Al2 In1 N6 Sc3 in Pmm2 was studied in SevenNet-l3i5 (machine-learned potential), where its ω_max(Γ) of the simulation cell equals 689.5 1/cm and its mixing energy relative to ScInN2 and ScAlN2 in the Pmm2 structure equals 29.11 meV atom⁻¹.

Within GGA-PBEsol, ferroelectric LiTaO3 (11-20) in R3c (5.1 Å film) is found to have an EA of 2.5 eV.

Au1 Ga1 (001) in Pnma (12.6 Å film) was studied in PBEsol+D3 (remark: doubtful: it includes the strain energy of another functional's geometry), where its specific surface energy equals 1.5 J m-2.

Within r2SCAN meta-GGA, Cd3 S1 Se2 in R3 is found to have a volume of 28 Å³ per atom.

The point defect Sb(Se) (site 2 of 4) in Cd3 Hg3 S2 Se4 in P3m1 (8.33% Sb) was studied in HSE06 hybrid DFT (remark: doubtful: the k-mesh, or the interpolation on it, may be too coarse), where its total spin moment per cell equals 0.000 μB and its maximum site-projected spin moment equals 0.000 μB.

Cd1 Mg4 O5 in R-3m was studied in GGA-PBE, where its a-axis lattice constant equals 3.069 Å, its lattice parameter c equals 38.19 Å, its D_calc equals 4.631 g cm⁻³, its mean nearest-neighbour distance equals 2.157 Å and its mean separation ⟨d⟩ between cadmium and its 6 closest neighbors equals 2.353 Å.

Within GGA-PBEsol, Li3 N1 in P6/mmm (remark: doubtful) is found to have a static relative permittivity of 11. Experiment gives Li3 N1 (P6/mmm) a static permittivity of 6 (along c, infrared reflectivity).

Within r2SCAN+rVV10, the point defect Pb(Bi) in a sheet of Bi1 Ge1 In1 Te4 (under +1% of biaxial strain in its plane, 1 in 4) (remark: doubtful) is found to have a work function φ of 5.3 eV.

Mg1 O1 (110) (9.0 Å film) was studied in GGA-PBE, where its mean nearest-neighbour distance equals 2.048 Å, its film thickness measured between the outermost atomic centers equals 7.423 Å and its minimum nearest-neighbour distance equals 2.017 Å.

Within DFT-LDA, a neutral B vacancy in wurtzite BAs in P63mc (36-atom cell) (remark: doubtful) is found to have a total spin moment per cell of 0.002 μB and a maximum site-projected spin moment of 0.000 μB.

Within PBE+D3, the point defect Li(i)^{0} in trigonal Te in P3121 (27-atom cell) is found to have a calculated energy gap between occupied and unoccupied states of 0.000 eV.

Within PET-OMat-S (machine-learned potential), Cd2 Y1 (11-20) in P6/mmm (12.4 Å film) is found to have a specific surface energy of 0.9 J m-2.

Hf2Zr2Si3GeO16 in P-4m2 was studied in GGA-PBE, where its calculated bandgap equals 4.8 eV.

Within GGA-PBEsol, the (11-20) surface of wurtzite InN in P63mc (3.5 Å film) is found to have an ionization potential (IP) of 5.5 eV.

Within GGA-PBEsol, the point defect Si(Sn)^{0} in Si7 Sn1 in P-43m (64-atom cell, Sn-rich) is found to have a formation enthalpy of -0.6 eV.

Within GGA-PBEsol, the (100) surface of NiCu2 in Immm (6.2 Å film) is found to have a mean nearest-neighbour distance of 2.417 Å, a film thickness measured between the outermost atomic centers of 4.894 Å and a minimum nearest-neighbour distance of 2.341 Å.

Within optB88-vdW, the point defect Br(S) in Hf2 S1 in P63/mmc (1 in 8) is found to have a density of electronic states g(E) within roughly 0.4 eV on either side of the Fermi level of 0.505 states/eV per atom.

Within PET-OMat-S+D3(BJ) (machine-learned potential), Al1 As1 Ga1 Sb1 in Pm is found to have an E_form of -0.2 eV atom⁻¹.

Co1 Ge1 Ni1 Si1 (010) in Pmc21 (11.7 Å film) was studied in vdW-DF2 (remark: doubtful: it includes the strain energy of another functional's geometry), where its specific surface energy equals 1.5 J m-2.

Within GGA-PBEsol, wurtzite ZnTe (10-10) (14.8 Å film) is found to have a calculated bandgap of 1.6 eV. In experiments on ZnTe (P63mc), the band gap is 2.3 eV (nanostructure, micro-photoluminescence of single nanowires at room temperature).

Co1 Ni1 Pt1 (11-20) in P3m1 (5.3 Å film) was studied in EAM (force field), where its specific surface energy equals 2.5 J m-2.

Within r2SCAN meta-GGA, neutral vanadium on the niobium site (site 4 of 4) in N8 Nb4 Ta3 V1 in Cm (32-atom cell, from the pure elements) is found to have a formation enthalpy of 0.3 eV.

Within r2SCAN+D3(BJ), a nanosheet of Pt1 Se2 Te2 Ti1 in Pm (1 layer) is found to have a mean nearest-neighbour distance of 2.568 Å, a thickness excluding van der Waals radii of 3.487 Å, an a-axis lattice constant of 3.719 Å and a b of 6.217 Å.

The point defect Bi(Sn) in Ge7 Sn1 in P3m1 (1 in 4) was studied in GGA-PBEsol, where its ΔE_sub equals 0.8 eV.

Pb2 Pd1 (101) in I4/mcm (11.1 Å film) was studied in GGA-PBEsol, where its specific surface energy equals 0.6 J m-2.

Ge1 O4 Ti1 (010) in Cmmm (16.3 Å film) was studied in BLYP, where its calculated minimum direct band gap equals 0.982 eV.

The point defect Ge(P) in Al2 N1 P1 in P3m1 (1 in 9) was studied in SCAN (remark: doubtful: the moment doesn't fit the electron count, so bands are partly filled on this k-mesh), where its total spin moment per cell equals 0.630 μB and its maximum site-projected spin moment equals 0.135 μB.

beta-quartz GeO2 was studied in WC, where its calculated bandgap equals 3.3 eV. Measurements on GeO2 (rutile, P42/mnm) find a band gap of 4.68 eV.

Ag5 Ni1 Sn2 in Pmm2 was studied in DFT-LDA, where its a-axis lattice constant equals 4.565 Å, its b equals 5.713 Å and its lattice parameter c equals 5.098 Å.

Within optB86b-vdW, the (100) surface of W2MoSi6 in C2/m (17.8 Å film) is found to have a calculated bandgap of 0.0 eV.

Within mBJ, Ge1 Hf1 O8 Sn1 Zr1 in Pm is found to have a calculated bandgap of 3.7 eV.

Within GGA-PBE, C2 Hf1 Ta1 in P4/mmm is found to have a density of electronic states g(E) within roughly 0.2 eV on either side of the Fermi level of 0.273 states/eV per atom and an average electron speed at the Fermi level of 7.866 10⁵ m/s.